Calculated properties

According to r2SCANh, LiInMo2O8 in C2/c has an average volume per atom of 11.3 Å³/atom. Measurements on it find a volume of 11.33 Å³/atom (diffraction).

According to DFT-PBE, V2Si in I4/mcm has a mass per unit volume of 5.40 g cm⁻³, a decomposition energy (negative if stable) of 110 meV per atom, a crystal binding energy relative to isolated atoms of 5.54 eV atom⁻¹ and an electronic DOS g(EF) of 1.15 per eV per atom. Experimentally, V2Si (phase not stated) has a density of 5.48 g/cm³ (288 to 298 K).